Computed values

- V5Cr3, (110) film, about 8 Å thick, with Mo for the outermost Cr: MS1 (remark: doubtful) mean density of states in a window of roughly ±0.2 eV centred on EF 0.773 states/eV per atom
- Nb4BSi(101) slab [No. 124], 5.7 Å slab: HSE mean density of states in a window of roughly ±0.2 eV centred on EF 0.551 states/eV per atom
- Al3VZr2 [No. 166], germanium-for-aluminum substitution, substitution level 1/12: SCAN+rVV10 mean density of states in a window of roughly ±0.4 eV centred on EF 0.816 states/eV per atom
- chalcopyrite AlAgS2: WC (remark: doubtful: it includes the strain energy of another functional's geometry) formation enthalpy -0.80 eV/atom
- InNi2Mg [No. 194]: r²SCAN mean density of states in a window of roughly ±0.2 eV centred on EF 0.593 states/eV per atom
- IrLaCaSr2 [No. 123], gold-for-iridium substitution, substitution level 1/6: vdW-DF-C09 mean density of states in a window of roughly ±0.4 eV centred on EF 0.773 states/eV per atom
- Pt3Au [Pmmm], neutral Pt vacancy (next to 2 Au and 10 Pt), 32-atom cell, Pt-rich: r²SCAN formation enthalpy 0.72 eV
- Cu2Y3(100) slab [No. 65], 6.6 Å slab: r²SCAN mean density of states in a window of roughly ±0.2 eV centred on EF 1.341 states/eV per atom
- Co2Sr6C6P5N [No. 6]: r2SCAN+rVV10 formation energy referenced to the P63/m phases of Sr3CoC3N3 and Sr3CoC3P3 8.053 meV per atom
- Ag2RuBr6 [R-3], sheet, 2 layers: BEEF-vdW WF 6.48 eV
- IrCr [No. 123]: TASK average vF 4.808 10⁵ m/s
- AlAu2(010) slab [No. 36], 4.4 Å slab: HISS mean density of states in a window of roughly ±0.2 eV centred on EF 0.252 states/eV per atom
- CrMo8W2 [No. 12]: HSE mean density of states in a window of roughly ±0.4 eV centred on EF 0.458 states/eV per atom
- Ir2Si [Pnma], Bi substituting for Ir (site 1 of 2), 1 in 16: SCAN+rVV10 (remark: doubtful: it includes the strain energy of another functional's geometry) substitutional energy 4.48 eV
- K2NaSbO4 [I-4], neutral Sb vacancy, 32-atom cell, from the pure elements: r2SCAN+D3(BJ) formation enthalpy 11.70 eV
- Au6Pd2Cr [No. 12]: HSE (remark: not the ground state) computed band gap 0.00 eV
- Zn2Hg2S3Se [No. 6], neutral antisite mercury on the zinc sublattice (next to 2 S and 2 Se), 32-atom supercell, referenced to the pure elements: r²SCAN formation enthalpy 1.41 eV
- Ga4Cu3ZnEu2 [No. 8]: r²SCAN mean density of states in a window of roughly ±0.4 eV centred on EF 1.452 states/eV per atom, spin polarization P close to the Fermi level 69.10 %, maximum local spin moment 6.801 μB, formation energy referenced to the P4/nmm phases of EuCu2Ga2 and EuZn2Ga2 -1.661 meV per atom
- Rh2Pd7 [P-31m], neutral Pd-on-Rh antisite, 27-atom cell, Pd-rich: GGA-PBEsol formation enthalpy 0.10 eV
- PbGe2F6(010) slab [No. 12], 6.9 Å slab: DFT-LDA (remark: doubtful: the cells may differ in a second way, such as a distortion that only some of them made, so their differences needn't come from the stated change) computed band gap 4.28 eV
- ScLuS2Br2 [No. 25], two-dimensional structure, 1 layer thick: r2SCAN+D3(BJ) formation enthalpy -2.26 eV/atom
- MgAg2GeO4 [I-4]: vdW-DF-C09 mean atomic volume 13.8 Å^3/atom
- BaSO4 [No. 62]: HSE mean atomic volume 14.7 Å^3/atom; vs measured: volume = 14.45 Å³/atom (diffraction)
- Ga2RhMg3(001) slab [No. 71], 7.7 Å slab: HISS mean density of states in a window of roughly ±0.2 eV centred on EF 0.458 states/eV per atom